According to WC, a (10-10) film of Ag (about 7 Å thick, with In for the outermost Ag) has a calculated electronic band gap of 0.0 eV.

According to SevenNet-0 (machine-learned potential), tetragonal MoGeSi (space group I4mm, #107) (remark: without LO-TO splitting) has a highest phonon wavenumber at q = 0 (without LO–TO splitting) of 295 cm^-1.

At the DFT (PBEsol) level, the (001) rock-salt ZnO surface (film thickness 10.7 Å) shows an E_surf of 0.8 J/m^2.

According to PET-OMAD-S (machine-learned potential), the neutral point defect Al_Sb (site 2 of 6) in trigonal InAl2Sb3 (space group P3m1, #156) (pure-element reservoirs, 36-atom supercell) has an E_f of 1.8 eV.

At the MACE-MPA-0 (machine-learned potential) level, the (100) tetragonal SrFePdGe2 surface (space group I-4m2, #119) (film thickness 8.5 Å) shows an E_surf of 1.0 J/m^2.

At the DFT (r2SCAN) level, the neutral point defect Si_Ge (site 2 of 2) in monoclinic Ge2SiN4 (space group P21/m, #11) (supercell size: 28 atoms) shows an average nearest-neighbor outward relaxation at the defect site of -0.081 angstrom and a greatest distance moved by any host atom of 0.090 angstrom.

At the DFT (PBEsol) level, the (11-20) CuPt-ordered Ga0.5Al0.5As surface (film thickness 4.0 Å) shows an ionization potential (IP) of 5.5 eV.

At the PBE+D3 level, the (100) surface of In2AlSb3 (space group I-4m2) (6.8 Å film) shows an electron affinity (EA) of 4.6 eV.

According to PET-OMAD-S (machine-learned potential), B20 NiSi has an atomic volume of 11 Å³ per atom. Experimentally, NiSi (Pnma) has a volume of 12.09 Å³/atom (diffraction).

At the DFT (r2SCAN) level, fcc Ca (space group Fm-3m, #225) shows a D(E) averaged from about 0.2 eV below to about 0.2 eV above EF of 1.196 states/eV per atom and an average electron speed at the Fermi level of 4.626 10⁵ m/s.

At the DFT (PBEsol) level, a neutral C interstitial in PdAu (space group R-3m) (under +0.75% of biaxial strain in the (0001) plane ({111} on the underlying cubic axes), 32-atom cell) (remark: doubtful: the average over energy may be far from the value at the Fermi level itself, and can even change the other way) shows a D(E) averaged from about 0.4 eV below to about 0.4 eV above EF of 0.549 states/eV per atom.

According to DFT (PBEsol), the (100) monoclinic ordered RuGe0.5Si0.5 surface (space group P21, #4) (film thickness 9.6 Å) (remark: doubtful: it includes the strain energy of another functional's geometry) has an E_surf of 2.1 J/m^2.

At the HSE06@PBE level, a 2D slab of rhombohedral InS (space group R3m, #160) (number of layers: 2) shows an ionization potential (IP) of 6.5 eV.

According to DFT (PBE), the (010) surface of LiAsSe2 (space group Cc) (10.8 Å film) has an electron affinity (EA) of 4.3 eV.

At the DFT (PBE) level, a slab model of the (010) surface of Ga (thickness ~12 Å, As replacing the outermost Ga atoms) shows a D(E) averaged from about 0.2 eV below to about 0.2 eV above EF of 0.392 states/eV per atom.

According to GFN1-xTB (tight binding), monoclinic Si4GeC (space group Pm, #6) has a D(E) averaged from about 0.4 eV below to about 0.4 eV above EF of 0.256 states/eV per atom.

According to DFT (PBEsol), orthorhombic Au2In4Ag3Sn (space group Amm2, #38) (remark: doubtful) has a D(E) averaged from about 0.4 eV below to about 0.4 eV above EF of 0.367 states/eV per atom.

At the DFT (PBE) level, the (001) surface of rock-salt PbSe (space group Fm-3m) (9.2 Å film) shows an ionization potential (IP) of 4.2 eV.

At the DFT (PBEsol) level, the (010) monoclinic ordered HgS0.5Se0.5 surface (space group Cm, #8) (film thickness 10.6 Å) shows an ionization potential (IP) of 5.5 eV.

According to PET-OMAD-S (machine-learned potential), tetragonal ordered In0.8Al0.2P0.8Sb0.2 (space group I-4, #82) has an atomic volume of 26 Å³ per atom.

At the DFT (PBEsol) level, the point defect Zn_Mg in orthorhombic MgAl3 (space group Cmmm, #65) (1 of 8 replaced) shows an a of 5.817 angstrom, a cell parameter along the b axis of 8.136 angstrom, a c-axis lattice parameter of 2.923 angstrom, a doped-site bond distance d_avg, averaged over the 12 nearest neighbours of 2.863 angstrom and a relative change in volume per atom of -1.216 %.

According to DFT (PBEsol), the (11-20) surface of ScVNO (space group R3m) (7.5 Å film) (remark: doubtful) has a mean nearest-neighbor separation of 1.985 angstrom, a slab thickness d between the centres of the outermost atoms of 6.129 angstrom and a shortest nearest-neighbor distance of 1.877 angstrom.

According to DFT (r2SCAN), the neutral point defect V_Se (next to 2 Bi and 4 Sb) in a sheet of BiSb3Se2Te4 (supercell size: 20 atoms) has an electron affinity (EA) of 4.1 eV.

According to DFT (r2SCAN), triclinic ordered Sr0.5Ca1.5Pd2In (space group P1, #1) has a mean interatomic distance between calcium and its 15 nearest neighbouring atoms of 3.447 angstrom.

At the DFT-LDA level, a 2D slab of rhombohedral SnSb2Te4 (space group R-3m, #166) (number of layers: 2) shows a calculated electronic band gap of 0.4 eV.

At the PET-OMAD-S (machine-learned potential) level, the (11-20) trigonal ScInAlN3 surface (space group P3m1, #156) (film thickness 9.4 Å) shows an E_surf of 2.1 J/m^2.

According to SCAN, the neutral point defect H_i in monoclinic Al5BP6 (space group Cm, #8) (supercell size: 36 atoms) has a calculated HOMO-LUMO energy gap ΔEHL of 0.768 eV.

At the DFT (r2SCAN) level, the point defect S_C in rock-salt HfC (1 of 27 replaced) shows a substitution energy E_sub of -0.8 eV.

At the EAM (force field) level, tetragonal Fe5Co4Ni (space group P4/mmm, #123) shows a G_Hill of 62.70 GPa, a Hill-averaged Young's modulus of 168.0 GPa, a c11 of 203.1 GPa, a c12 of 160.1 GPa, a c13 of 160.1 GPa and a c33 of 202.9 GPa.

According to DFT (r2SCAN), the (11-20) hexagonal CaCdGeP2 surface (space group P63mc, #186) (film thickness 5.9 Å) has an electron affinity (EA) of 4.7 eV.

At the PBE+D3(BJ) level, Ga2SeS (space group P-6m2) shows an atomic volume of 23 Å³ per atom.

At the r2SCAN+rVV10 level, the (100) tetragonal Cu2As surface (space group P4/nmm, #129) (film thickness 9.4 Å) shows a work function Φ of 5.0 eV.